DFT (PBEsol) predicts that orthorhombic HfNb$_2$TaC$_4$ (Pmmm) has a formation energy per atom of -0.75 eV per atom.
HSE06 hybrid DFT predicts that rutile-type zirconium dioxide has a calculated energy band gap of 5.17 eV. In the lab, ZrO2 (phase not stated) shows a band gap of 5.8 eV (gate oxide).
r²SCANh+SOC gives K2ThPbSeS3 (Pm) a calculated energy band gap of 2.63 eV.
DFT (PBEsol) gives cubic triiron silicide (Fe$_3$Si) (Fm-3m) (uniaxial [110] strain of -3.6%) (remark: without LO-TO splitting) a highest phonon wavenumber at q = 0 (without LO–TO splitting) of 380 cm-1.
HISS predicts that rhombohedral LuInSe$_2$ (R3m) (-1% equibiaxial strain in (0001)) has a volume of 27.4 A^3/atom.
DFT (PBEsol) predicts that CdZn4S4Se (I-4m2) has a hole effective mass (harmonic mean over directions) of 0.322 m_0, a polycrystalline shear modulus in the Voigt-Reuss-Hill approximation of 28.82 GPa, a Hill-averaged Young's modulus of 76.30 GPa, a c$_{11}$ of 118.5 GPa and a c$_{12}$ of 36.11 GPa.
DFT (PBEsol) predicts that monoclinic CsRbH$_2$S$_2$ (Pm) (under biaxial strain of +1.5% in the (100) plane, other dimensions fixed) has a minimum optical phonon frequency ω$_{min}$ at the Γ point (imaginary modes negative) of 24.01 cm-1.
r2SCAN meta-GGA predicts that orthorhombic Sc$_2$Se$_2$Te (Immm) (at the lattice parameters of Y$_2$Se$_2$Te) has a mean NN distance of 2.810 Å and an average distance from the Sc site to its 6 nearest neighbors of 2.897 Å.
HSE06 hybrid DFT predicts that Ca3AlGa2Si2NbO14 (C2) (-0.5% uniaxial strain along [100]) has a calculated lowest direct bandgap of 5.507 eV.
rMGGAC gives Tl3TeCl (C2/m) a calculated lowest direct bandgap of 1.239 eV.
r2SCAN meta-GGA gives rhombohedral LiScPb$_2$O$_6$ (R3) (uniaxial [11-20] strain of +1.6%) a unit-cell edge length c of 14.52 Å, a mass per unit volume of 7.391 g cm⁻³, a mean NN distance of 2.091 Å, a shortest Li nearest-neighbour distance of 2.088 Å, a longest Li–X distance (X = first-shell neighbor) of 2.386 Å and a mean strain normal to the load axis of -0.474 %.
DFT (PBEsol) predicts that monoclinic Na$_2$YSbS$_4$ (P2/m) (remark: doubtful) has an electron effective mass of 0.30 m_0.
DD-RSH-CAM gives tetragonal KGaSiS$_4$ (I-4) a calculated energy band gap of 5.28 eV.
DFT (PBEsol) predicts that rhombohedral ScY$_2$Ga$_2$N$_5$ (R3m) (at the lattice parameters of ScIn$_2$Ga$_2$N$_5$) (remark: without LO-TO splitting) has a highest phonon wavenumber at q = 0 (without LO–TO splitting) of 735 cm-1.
DFT (PBEsol) predicts that monoclinic Co$_3$Ag$_2$Sn (C2/m) has a mass per unit volume of 9.838 g cm⁻³, a mean NN distance of 2.525 Å, a lattice parameter a of 9.402 Å, a unit-cell edge length b of 2.931 Å, a unit-cell edge length c of 6.752 Å and an angle between the a and c axes of the conventional cell of 112.0 degrees.
RPA@r²SCAN gives hexagonal LiVTe$_2$ (P6$_3$/mmc) a formation energy per atom of -0.66 eV per atom.
MACE-MPA-0 (machine-learned potential) predicts that orthorhombic Ba$_2$TiOS$_3$ (Immm) has a formation energy per atom of -2.12 eV per atom.
M05 predicts that hexagonal germania (+2.25% shear deformation between [1-100] and [11-20]) has a calculated lowest direct bandgap of 6.572 eV. In the lab, unstrained GeO2 (hexagonal, quartz type, P3121) shows a band gap of 6.6 eV.
MACE-MPA-0 (machine-learned potential) gives tetragonal BaLuTe$_2$ (P4/mmm) a volume of 35.8 A^3/atom.
DFT (PBEsol) gives orthorhombic ReNi$_5$ (Cmmm) a minimum optical phonon frequency ω$_{min}$ at the Γ point (imaginary modes negative) of 158.0 cm-1.
Stillinger-Weber (force field) predicts that Cd4ZnS4Te (I-4m2) has an incompressibility of 63 GPa.
PET-OMAD-S (machine-learned potential) gives orthorhombic Y$_2$IrSi (Amm2) a formation energy per atom of -0.89 eV per atom.
HSE06 hybrid DFT predicts that hexagonal RbAgSe (P6$_3$/mmc) has a volume of 30.4 A^3/atom.
r2SCAN meta-GGA predicts that tetragonal CuAgHgSnS$_4$ (I-4) (+0.75% equibiaxial strain in (001)) has an out-of-plane strain ε$_⊥$ for the (001) orientation of -1.111 %.
r2SCAN meta-GGA gives B-type scandia (uniaxial [001] strain of +0.75%) a volume of 11.1 A^3/atom. In experiments on unstrained Sc2O3 (Ia-3), the volume is 11.89 Å³/atom (296 K, diffraction).
SevenNet-l3i5 (machine-learned potential) predicts that cubic Mg$_6$NPSb$_2$ (Fm-3m) has an incompressibility of 53 GPa.
HSE06 hybrid DFT gives monoclinic CsLiMgO$_2$ (C2/m) an O-site bond distance averaged over the first neighbor shell of 2.006 Å.
HSE06 hybrid DFT gives orthorhombic InGaAlP$_3$ (Pmm2) (at the lattice parameters of InGaAlAs$_3$) a calculated lowest direct bandgap of 1.690 eV.
r2SCAN meta-GGA gives tetragonal KAlF$_2$Cl$_2$ (P4/mmm) a hole effective mass (harmonic mean over directions) of 1.441 m_0.
r2SCAN meta-GGA predicts that rhombohedral Mg$_2$HfTiO$_6$ (R3) (uniaxial [0001] strain of +0.75%) has a minimum optical phonon frequency ω$_{min}$ at the Γ point (imaginary modes negative) of 191.2 cm-1, an average ε$_∞$ of 4.327, a static refractive index n(0) averaged over directions of 2.080 and an extraordinary minus ordinary refractive index of -0.045.
r2SCAN meta-GGA gives trigonal SrHfAs$_2$O$_8$ (P-3m1) a mass per unit volume of 4.983 g cm⁻³, a mean NN distance of 1.790 Å, a lattice parameter a of 5.455 Å, a unit-cell edge length c of 7.032 Å and an average distance from the As site to its 4 nearest neighbors of 1.679 Å.
EAM (force field) gives tetragonal ZrAuAg$_2$ (I-4m2) (remark: doubtful: it relaxed to a cell whose proportions differ from the given one's by over 8%; without LO-TO splitting) a highest phonon wavenumber at q = 0 (without LO–TO splitting) of 187 cm-1.